First-principles data

With DFT (PBEsol), we obtain for In3GaPSb2As (Pmm2) (-2% uniaxial strain along [001]) a strain energy of 1.770 meV atom⁻¹ and a σ (uniaxial, tension positive) of -0.940 GPa.
Calculations on ReVNb2 (P2/m) (uniaxially strained by +2% along [010]) with r2SCAN+rVV10 yield an average DOS within approximately ±0.2 eV of the Fermi level of 0.758 states/eV per atom and an average v_F of 4.922 10⁵ m/s.
With DFT (PBEsol), we obtain for LiMnO2 (Fddd) (-1.5% biaxial strain in the (001) plane) a theoretical electronic band gap of 0.91 eV.
Calculations on tausonite (TiSrO3) with DFT (PBE) (remark: doubtful) yield a directional harmonic mean hole mass ⟨1/m_h*⟩⁻¹ of 1.166 m₀.
As measured, unstrained AlF3 (R-3c) has a volume of 10.90 Å³/atom (diffraction). With PET-OMat-S (machine-learned potential), we obtain for alpha-AlF3 (R-3c) ((0001) plane strained biaxially by +3%) (remark: doubtful) a cell volume per atom of 12.2 Å³ per atom.
With MACE-MPA-0+D3(BJ) (machine-learned potential), we obtain for GaTlS2 (P3m1) a Hill-averaged shear modulus G_H of 16.50 GPa, a polycrystalline Young's modulus (Hill) of 41.37 GPa, a c11 of 67.15 GPa, a c12 of 21.62 GPa, a c13 of 3.60 GPa and a c33 of 62.84 GPa.
Calculations on Y2Ru2GeSi (Pmn21) (+0.5% uniaxial strain along [100]) with DFT (PBE) yield a length of lattice vector a of 4.386 Å, a cell length b of 7.029 Å, a cell parameter along the c axis of 7.191 Å, a mass density of 7.201 g/cm3, an average nearest-neighbor distance ⟨d_NN⟩ of 2.640 Å and a minimum distance from Ge to its nearest neighbors of 2.546 Å.
Calculations on ZrSi7C8 (Pm) with GFN1-xTB (tight binding) yield a cell volume per atom of 11.9 Å³ per atom.
With DFT-LDA, we obtain for InP ((001) biaxial strain, ε_∥ = +2%, ε_⊥ = 0) a lowest zone-center optical phonon frequency (negative if imaginary) of 290.1 cm-1.
With rev-vdW-DF2, we obtain for ordered W0.5Mo0.5Te2 (P-6m2) (remark: doubtful) a directional harmonic mean hole mass ⟨1/m_h*⟩⁻¹ of 1.285 m₀.
Calculations on VCaF5 (C2/c) with PBE+U yield a cell volume per atom of 15.2 Å³ per atom.
Calculations on L12 PtNi3 with SevenNet-l3i5 (machine-learned potential) yield an isotropic aggregate V_P of 4.981 km s⁻¹, a transverse acoustic velocity v_T in polycrystalline form of 2.458 km s⁻¹ and a Debye temperature (elastic) of 357.4 K.
Calculations on Fe6CoMn (R-3m) with MACE-MPA-0 (machine-learned potential) (remark: without LO-TO splitting) yield a top zone-centre optical mode of 247 cm-1.
Calculations on ordered W0.5Mo0.5SSe (Cm) (uniaxially strained by +2.4% along [001]) with DFT (PBE) yield an average electron effective mass of 0.64 m₀.
With DFT (PBE), we obtain for Cu2CdTiTe4 (I-42m) a directional harmonic mean hole mass ⟨1/m_h*⟩⁻¹ of 0.467 m₀.
With DFT (PBE), we obtain for NbScSr2O6 (Amm2) (remark: doubtful) a directional harmonic mean hole mass ⟨1/m_h*⟩⁻¹ of 1.492 m₀.
With HSE06 hybrid DFT, we obtain for Ti2HfO6 (C2) a theoretical electronic band gap of 5.50 eV.
Calculations on MgZn4O5 (Cm) (-1.2% biaxial strain in the (100) plane) with DFT-LDA (remark: doubtful: the differences between the cells may be largely numerical noise or rounding) yield an average electron effective mass of 0.19 m₀.
Calculations on SrGeMoO6 (P312) (-2.25% biaxial strain in the (11-20) plane) with DFT (PBE) yield an ε_zz (z normal to the (11-20) plane) of 2.006 %.
With PET-OMat-S (machine-learned potential), we obtain for NiPdZr2 (P4/mmm) (remark: without LO-TO splitting) a top zone-centre optical mode of 185 cm-1.
When unstrained SiC (6H, P63mc) is measured, the hole mass is 1 m_e. With DFT (PBE), we obtain for 2H-SiC ([1-100], [0001] shear strain component = +0.75%) a directional harmonic mean hole mass ⟨1/m_h*⟩⁻¹ of 0.709 m₀, a strain energy of 0.280 meV atom⁻¹ and a shearing stress (τ) of 1.137 GPa.
Calculations on KNbS3 (R3m) with r2SCAN meta-GGA yield an average electron effective mass of 0.43 m₀.
With r2SCAN meta-GGA, we obtain for NiTiGeSi (Pm) (remark: doubtful: it includes the strain energy of another functional's geometry) an E_f of -0.36 eV/atom.
Calculations on vacancy-ordered double perovskite WCs2Cl6 with PET-OMAD-S (machine-learned potential) yield an isotropic aggregate V_P of 2.254 km s⁻¹, a transverse acoustic velocity v_T in polycrystalline form of 1.306 km s⁻¹ and a Debye temperature (elastic) of 140.9 K.
With AM05, we obtain for As2Pb2O7 (Fd-3m) (remark: doubtful: it includes the strain energy of another functional's geometry) an E_f of -0.97 eV/atom.
As measured, InSb (F-43m) has a volume of 33.98 Å³/atom (diffraction). With r2SCAN meta-GGA, we obtain for InSb a cell volume per atom of 35.2 Å³ per atom.
Calculations on WTiO5 (I4mm) with DFT (PBE) yield a mass density of 4.176 g/cm3, an average nearest-neighbor distance ⟨d_NN⟩ of 1.856 Å, a length of lattice vector a of 5.169 Å, a cell parameter along the c axis of 9.279 Å and an average Ti-site bond length (5 nearest neighbors) of 1.901 Å.
With DFT (PBE), we obtain for SnZnNiCo (P4mm) ((001) biaxial strain, ε_∥ = +2.4%, ε_⊥ = 0) an average nearest-neighbor distance ⟨d_NN⟩ of 2.649 Å, a minimum distance from Zn to its nearest neighbors of 2.633 Å and a distance from zinc to the furthest atom in its first coordination sphere of 3.181 Å.
Calculations on TaW3Ag (Cm) (at 2.5 GPa) with SevenNet-l3i5 (machine-learned potential) yield a cell volume per atom of 16.7 Å³ per atom.
Calculations on Ga5P3AsSb (Cm) with PET-OMAD-S (machine-learned potential) yield a Hill-averaged shear modulus G_H of 36.45 GPa, a polycrystalline Young's modulus (Hill) of 92.63 GPa, a Poisson's ratio (Voigt–Reuss–Hill average) of 0.271, a Vickers hardness (empirical model) of 5.503 GPa, an isotropic aggregate V_P of 4.920 km s⁻¹ and a transverse acoustic velocity v_T in polycrystalline form of 2.759 km s⁻¹.
Calculations on ordered Sn0.75Ge0.25O2 (Immm) with DFT (PBEsol) yield an average electron effective mass of 0.18 m₀.
Calculations on La2ScTl9 (P-3m1) (on the lattice of La2ScIn9) with DFT (PBEsol) yield a theoretical electronic band gap of 0.00 eV.